With DFT (r2SCAN), we obtain for Ga₂Co (space group No. 123) a maximum on-site magnetic moment of 0.07 Bohr magnetons, a volume magnetization μ0M of 0.02 T and a spin polarization ratio at the Fermi energy (absolute value) of 4 %.

Calculations on Cu₇HfMo₃O₂₀C (space group No. 1) with hybrid DFT (HSE06) yield a maximum on-site magnetic moment of 0.75 Bohr magnetons, a volume magnetization μ0M of 0.13 T and a lowest energy among non-FM spin configurations, referenced to FM of -10 meV per magnetic atom.

With r2SCANh, we obtain for VAl₃₈N₃₉ (space group No. 157) (remark: the magnetic order is undecided) a maximum on-site magnetic moment of 1.49 Bohr magnetons and a volume magnetization μ0M of 0.03 T.

Calculations on Ru₃Mn₂Si (space group No. 71) with DFT (r2SCAN) yield a maximum on-site magnetic moment of 3.52 Bohr magnetons, a volume magnetization μ0M of 0.00 T, a spin polarization ratio at the Fermi energy (absolute value) of 0.00 % and a lowest energy among non-FM spin configurations, referenced to FM of -24 meV per magnetic atom.

Calculations on ZrFe4Al8 (space group I4/mmm) with DFT (r2SCAN) yield a maximum on-site magnetic moment of 1.89 Bohr magnetons, a volume magnetization μ0M of 0.40 T, a spin polarization ratio at the Fermi energy (absolute value) of 8 % and a lowest energy among non-FM spin configurations, referenced to FM of 14 meV per magnetic atom.

Calculations on cubic spinel V₂MgO₄ with SCAN (remark: the magnetic order is undecided) yield a maximum on-site magnetic moment of 1.50 Bohr magnetons and a volume magnetization μ0M of 0.32 T. In experiments on V2MgO4 (Fd-3m), the ordered moment is 0.47 μB (for V, the component along c, at a low temperature, by neutron diffraction, on a single crystal).

Calculations on Al19VTe10S20 (space group P1) with r2SCAN+rVV10 (remark: the magnetic order is undecided) yield a maximum on-site magnetic moment of 1.72 Bohr magnetons, a volume magnetization μ0M of 0.02 T and a lowest energy among non-FM spin configurations, referenced to FM of 0.0 meV per magnetic atom.

With BEEF-vdW, we obtain for gadolinium hafnate (space group No. 227) a maximum on-site magnetic moment of 6.82 Bohr magnetons, a volume magnetization μ0M of 0.00 T and a lowest energy among non-FM spin configurations, referenced to FM of -3 meV per magnetic atom.

Calculations on GdNb15C16 (space group Im-3m) with DFT (r2SCAN) (remark: the magnetic order is undecided) yield a maximum on-site magnetic moment of 6.79 Bohr magnetons, a volume magnetization μ0M of 0.22 T, a spin polarization ratio at the Fermi energy (absolute value) of 2 % and a lowest energy among non-FM spin configurations, referenced to FM of 1 meV per magnetic atom.

Calculations on Cr₄Fe₂O₁₅ (space group No. 1) with r2SCAN+U+rVV10 yield a maximum on-site magnetic moment of 3.97 Bohr magnetons, a volume magnetization μ0M of 0.00 T and a lowest energy among non-FM spin configurations, referenced to FM of -8 meV per magnetic atom.

With DFT (r2SCAN), we obtain for GdPS4 (space group I41/acd) (remark: the magnetic order is undecided) a maximum on-site magnetic moment of 6.99 Bohr magnetons, a volume magnetization μ0M of 0.00 T and a lowest energy among non-FM spin configurations, referenced to FM of -1 meV per magnetic atom.

Calculations on Ga₅Y₁₇EuSiO₃₆ (space group No. 8) with DFT (r2SCAN) (remark: the magnetic order is undecided) yield a maximum on-site magnetic moment of 6.58 Bohr magnetons, a volume magnetization μ0M of 0.10 T and a lowest energy among non-FM spin configurations, referenced to FM of 0.0 meV per magnetic atom.

With hybrid DFT (HSE06), we obtain for Au₃Cu₄PbO₁₂ (space group No. 204) a maximum on-site magnetic moment of 1.02 Bohr magnetons and a volume magnetization μ0M of 0.06 T.

Calculations on Bi₃La₂Ba₂ (space group No. 198) with r2SCAN+rVV10 yield a maximum on-site magnetic moment of 0.17 Bohr magnetons, a volume magnetization μ0M of 0.04 T, a spin polarization ratio at the Fermi energy (absolute value) of 73 % and a lowest energy among non-FM spin configurations, referenced to FM of 12 meV per magnetic atom.

With DFT (r2SCAN), we obtain for Ta₂Ag₂O₇ (space group No. 227) (remark: the magnetic order is undecided) a maximum on-site magnetic moment of 0.75 Bohr magnetons, a volume magnetization μ0M of 0.16 T, a spin polarization ratio at the Fermi energy (absolute value) of 57 % and a lowest energy among non-FM spin configurations, referenced to FM of 0.0 meV per magnetic atom.

With r2SCAN+rVV10, we obtain for Cs2VSe3 (space group C2/m) a maximum on-site magnetic moment of 0.48 Bohr magnetons, a volume magnetization μ0M of 0.00 T and a lowest energy among non-FM spin configurations, referenced to FM of -88 meV per magnetic atom.